DFT results

Calculations on Cd2MgSTe2 (Imm2) with DFT (r2SCAN) yield a formation enthalpy of -0.8 eV/atom.
Calculations on rock-salt yttrium antimonide with AM05 yield a volume of 29 Å3/atom. Measurements on YSb (Fm-3m) find a volume of 29.28 Å³/atom (diffraction).
With HSE06+D3, we obtain for monoclinic Br2NbSe2 (C2/m) a mean bond length between the Br site and its 2 nearest neighbours of 2.750 Å.
Calculations on cubic InNNi3 (Pm-3m) with MACE-MPA-0 (machine-learned potential) yield a formation enthalpy of -0.1 eV/atom.
With SevenNet-0 (machine-learned potential), we obtain for RbPtO6Cl (P312) a formation enthalpy of -0.1 eV/atom.
Calculations on monoclinic antimony sulfide (P21/c) with rVV10 (remark: without LO-TO splitting) yield a top zone-centre optical mode of 320 cm^-1.
Calculations on tetragonal BrCl4IRb2Se (I4mm) with DFT (r2SCAN) (remark: without LO-TO splitting) yield a top zone-centre optical mode of 264 cm^-1.
With PET-MAD-S 1.6 (machine-learned potential), we obtain for tetragonal PdV4 (I4/mmm) a G_VRH of 46.07 GPa, an isotropic Young's modulus in the Voigt–Reuss–Hill (VRH) scheme of 126.3 GPa, a second-order elastic constant C11 of 222.4 GPa, a second-order elastic constant C12 of 127.8 GPa, a second-order elastic constant C13 of 132.2 GPa and a second-order elastic constant C33 of 231.8 GPa.
With hybrid DFT (HSE06), we obtain for tetragonal FeGe3Ni4 (P4/mmm) a magnetic moment of 0.6 μ_B/atom.
With SCAN, we obtain for monoclinic CaGe2Zn2 (C2/m) (lattice fixed to that of SrZn2Ge2) an electronic density of states near the Fermi level (within about 0.2 eV) of 0.152 states/eV per atom.
With rMS-RPBEl, we obtain for orthorhombic dicobalt carbide (Pnnm) an electronic density of states near the Fermi level (within about 0.2 eV) of 0.903 states/eV per atom.
Calculations on tetragonal CNRuW (I41md) with hybrid DFT (HSE06) yield a formation enthalpy of 0.4 eV/atom.
Calculations on Zr7Cr (Cmmm) with SevenNet-0 (machine-learned potential) (remark: without LO-TO splitting) yield a top zone-centre optical mode of 140 cm^-1.
Calculations on La2Au (Fm-3m) with DFT (r2SCAN) yield a formation enthalpy of -0.5 eV/atom.
With TASK, we obtain for tetragonal barium oxide (P42/mnm) a calculated minimum vertical band gap of 4.210 eV. In the lab, BaO (NaCl type, Fm-3m) shows a smallest direct gap of 3.98 eV (single crystal, 2 K, direct gap at X point).
With DFT (r2SCAN), we obtain for monoclinic MoNbSi4 (C2/m) (under 6 GPa pressure) (remark: without LO-TO splitting) a top zone-centre optical mode of 411 cm^-1.